{"formula": "Rb2CaMgBi2", "sg": "P-4m2", "xc": "r²SCAN", "ΔH_f [eV atom⁻¹]": -0.8}
{"formula": "CsK2Cl3", "sg": "P-3m1", "xc": "AM05", "bulk modulus B_0 [GPa]": 14}
{"formula": "BaNbAs₂O₈", "sg": "No. 164", "xc": "MACE-MPA-0 (machine-learned potential)", "lowest zone-centre optic mode frequency (negative when imaginary) [cm⁻¹]": -80.81}
{"formula": "TaTi₃Se₆Te₂", "sg": "No. 187", "case": "fixed TaMo₃Se₆Te₂ cell", "xc": "r2SCAN+D3(BJ)", "density of states N(E) averaged over approximately E_F ± 0.4 eV [states/eV per atom]": 0.500}
{"formula": "ZnSe", "sg": "No. 160", "case": "(0001) in-plane biaxial strain of +1.5%", "xc": "HSE06", "volume [A^3/atom]": 24, "measured": "unstrained ZnSe (F-43m): volume 22.55 Å³/atom (diffraction)"}
{"formula": "Ta₂W₃Nb₂", "sg": "No. 166", "xc": "r²SCAN", "volumetric mass density [g/cm³]": 15.41, "average nearest-neighbor distance [Å]": 2.788, "lattice parameter a [Å]": 4.569, "unit cell dimension c [Å]": 19.66, "average nearest-neighbor distance at the 8-coordinate Nb site [Å]": 2.804}
{"formula": "Ba₂CoPO₆", "sg": "No. 225", "case": "fixed Sr₂CoPO₆ cell", "xc": "PBEsol+DMFT", "long-time d-shell moment in the paramagnet (maximum over sites) [μB]": 3.725, "largest instantaneous d-shell magnetic moment [μB]": 3.756}
{"formula": "NbReSe4", "case": "sheet", "xc": "PBEsol", "VBM depth below vacuum [eV]": 5.4}
{"formula": "Ta₃Ru", "sg": "No. 123", "xc": "r²SCAN", "theoretical electronic band gap [eV]": 0.0}
{"formula": "CsTlSe", "sg": "No. 129", "xc": "LDA", "volume [A^3/atom]": 35}
{"formula": "Ag2CdGeS4", "sg": "I-42m", "xc": "PET-MAD-S 1.6 (machine-learned potential)", "ΔH_f [eV atom⁻¹]": -0.5}
{"formula": "Sn5GeN8", "sg": "R-3m", "xc": "r²SCAN", "volume [A^3/atom]": 13}
{"formula": "CoCu₂Al₂", "sg": "No. 139", "xc": "EAM (force field)", "lowest zone-centre optic mode frequency (negative when imaginary) [cm⁻¹]": 113.5}
{"formula": "CoPd4Al5", "sg": "P4/mmm", "xc": "MACE-MPA-0 (machine-learned potential)", "lowest zone-centre optic mode frequency (negative when imaginary) [cm⁻¹]": 60.53}
{"formula": "WAs₄", "sg": "No. 15", "xc": "PBEsol", "lowest zone-centre optic mode frequency (negative when imaginary) [cm⁻¹]": 84.43}
{"formula": "CsGeN", "sg": "No. 129", "xc": "PET-MAD-S 1.6+D3(BJ) (machine-learned potential)", "remark": "without LO-TO splitting", "highest-frequency Γ mode without LO–TO splitting [cm⁻¹]": 979}
{"formula": "Ag₃TeS₃F", "sg": "No. 160", "xc": "SevenNet-l3i5 (machine-learned potential)", "bulk modulus B_0 [GPa]": 34}
{"formula": "ordered LiSn₀.₅Ge₀.₅S₂", "sg": "No. 8", "xc": "PET-OMat-S (machine-learned potential)", "volume [A^3/atom]": 22}
{"formula": "AlGaNAs", "sg": "Pmm2", "case": "Pmm2 order with 44% unlike pairs", "xc": "LDA", "remark": "doubtful: it includes the strain energy of another functional's geometry", "ΔH_f [eV atom⁻¹]": -0.5}
{"formula": "YAlCO", "sg": "No. 186", "xc": "revTPSS", "ΔH_f [eV atom⁻¹]": -1.7}
{"formula": "Ru₂Cu₇Al₃", "sg": "No. 119", "xc": "PBEsol", "density of states N(E) averaged over approximately E_F ± 0.4 eV [states/eV per atom]": 0.460, "spin polarisation of the electronic states near the Fermi level [%]": -2.31, "highest spin moment of any atom [μB]": 0.162}
{"formula": "Gd₃Ga₅O₁₂ garnet", "xc": "mTASK", "highest spin moment of any atom [μB]": 6.774}
{"formula": "RhSnTe", "sg": "No. 14", "xc": "mTASK", "median energy of optical transitions [eV]": 2.565}
{"formula": "C₁₄N₂H₆SeO", "sg": "No. 1", "xc": "HSE06+D3(BJ)", "theoretical lowest direct bandgap [eV]": 2.512}
{"formula": "Y2MnCuSi4", "sg": "Amm2", "case": "on the lattice of La2MnCuSi4", "xc": "r²SCAN", "density of states N(E) averaged over approximately E_F ± 0.2 eV [states/eV per atom]": 0.395, "spin polarisation of the electronic states near the Fermi level [%]": -29.06, "highest spin moment of any atom [μB]": 2.436}
{"formula": "HfWO4", "sg": "P4/nmm", "case": "+2% biaxial strain in the (001) plane", "xc": "r²SCAN", "lattice parameter a [Å]": 3.619, "unit cell dimension c [Å]": 9.706, "volumetric mass density [g/cm³]": 11.14, "average nearest-neighbor distance [Å]": 2.171, "minimum first-shell coordination distance d_min of O [Å]": 2.157, "largest O–ligand distance in the first coordination shell [Å]": 2.559}
{"formula": "TaWCo3Cu", "sg": "R3m", "xc": "MACE-MPA-0 (machine-learned potential)", "remark": "without LO-TO splitting", "highest-frequency Γ mode without LO–TO splitting [cm⁻¹]": 368}
{"formula": "Cu₄NiSi₂S₇", "sg": "No. 5", "case": "at a pressure of 1.5 GPa", "xc": "r²SCAN", "lattice parameter a [Å]": 11.54, "b [Å]": 5.160, "unit cell dimension c [Å]": 8.125, "volumetric mass density [g/cm³]": 4.129, "average nearest-neighbor distance [Å]": 2.174, "minimum first-shell coordination distance d_min of Ni [Å]": 2.257, "measured": "Cu4NiSi2S7 (C2): a = 11.544, b = 5.319, c = 8.164 Å (powder X-ray diffraction, on the paper's own axes)"}
{"formula": "SbSeO", "sg": "I4/mmm", "case": "on the lattice of BiSeO", "xc": "r²SCAN", "remark": "doubtful: the gap is so narrow that the bands may be crossed or inverted", "theoretical electronic band gap [eV]": 0.1}
{"formula": "Pd₅Cu₃", "sg": "No. 123", "xc": "PBEsol", "volume [A^3/atom]": 13}
{"formula": "Ni4CuAl3", "sg": "Pmmm", "xc": "PBEsol", "remark": "doubtful: it relaxed to a cell whose proportions differ from the given one's by over 8%", "density of states N(E) averaged over approximately E_F ± 0.2 eV [states/eV per atom]": 0.556}
{"formula": "Fr₂NiH₄", "sg": "No. 139", "case": "at a pressure of 4.5 GPa", "xc": "DD-RSH-CAM", "optical absorption threshold at 10 per micron [eV]": 4.652, "optical reflectance for 589 nm light [%]": 8.198, "refractive index n (λ = 589 nm)": 1.802, "k at 589 nm": 0.000, "refractive index n (λ = 193 nm)": 1.928, "k at 193 nm": 0.344}